First-principles data

DFT (PBEsol) gives AlScN2 in R3m, rhombohedral (+1.5% biaxial strain in the (10-10) plane, other dimensions held) (remark: without LO-TO splitting) a top optical phonon of 656 cm-1.
DFT (PBEsol) predicts that NbTaLiKO6 in R3, rhombohedral has an energy of formation of -2.63 eV/atom.
DFT (PBE) gives Ba2ScTaO6 in Amm2 (-0.5% uniaxial strain along [010]) (remark: doubtful) a hole mass (harmonic mean over directions) of 1.624 m_e.
DFT (PBE) gives rutile NbO2 a volume of 12.0 Å³/atom. Experimentally, NbO2 (I41/a) has a volume of 11.69 Å³/atom (diffraction).
mBJ gives TaCrO4 in I4_1md, tetragonal (no spin) a calculated band gap of 0.00 eV. Measurements on TaCrO4 (alloy, P42/mnm) find a band gap of 2.82 eV (UV-vis diffuse reflectance).
DFT-LDA gives TiMo2ReSe8 in P-6m2 a volume of 19.5 Å³/atom.
DFT (PBE) gives Ga4C3 in R-3m, rhombohedral a calculated band gap of 0.16 eV.
DFT (PBE) predicts that Al4P3As in Amm2, orthorhombic has a calculated band gap of 1.35 eV.
r2SCAN meta-GGA predicts that Mo3Ta3N4 in P4mm, tetragonal (+1% uniaxial strain along [110], other dimensions held) has a density of states within about 0.2 eV of the Fermi level of 0.314 states/eV per atom, an energy relative to the unstrained cell of 2.468 meV/atom and a uniaxial stress, positive in tension of 6.678 GPa.
PET-OMAD-S (machine-learned potential) predicts that ZnCl2 in Pna21 (-2.4% uniaxial strain along [010]) has a volume of 25.2 Å³/atom. Experimentally, unstrained ZnCl2 (P21/c) has a volume of 25.10 Å³/atom (diffraction).
r2SCAN meta-GGA gives Al7Ir3MoW in P312, trigonal a calculated band gap of 0.00 eV.
DFT (PBE) predicts that Ti3SiO8 in C2/m, monoclinic (+1.6% biaxial strain in the (001) plane, other dimensions held) has a mean electron mass of 0.98 m_e.
SevenNet-l3i5+D3(BJ) (machine-learned potential) gives wurtzite CdS in P63mc (-1% biaxial strain in the (10-10) plane) (remark: without LO-TO splitting) a top optical phonon of 287 cm-1. In the lab, CdS (F-43m) shows a highest zone-centre phonon of 246 cm⁻¹ (film, 4.1 nm, 100 K, in situ resonant Raman).
PET-OMat-S (machine-learned potential) predicts that CPb3 in P-4m2, tetragonal has a volume of 28.6 Å³/atom.
DFT (PBEsol) gives inverse perovskite InLa3N a lattice constant a of 5.064 Å, a density of 6.977 g/cm³, a mean distance to the nearest neighbour of 2.742 Å, a shortest distance from In to its first shell of neighbours of 3.581 Å and a longest distance from In to its first shell of neighbours of 3.581 Å. In the lab, it shows a = 5.129 Å (powder X-ray diffraction) and a density of 6.821 g/cm³ (cubic, calculated from X-ray lattice parameter).
DFT (PBEsol) gives antifluorite Be2C (+3% uniaxial strain along [110], other dimensions held) an energy relative to the unstrained cell of 8.904 meV/atom and a uniaxial stress, positive in tension of 13.77 GPa.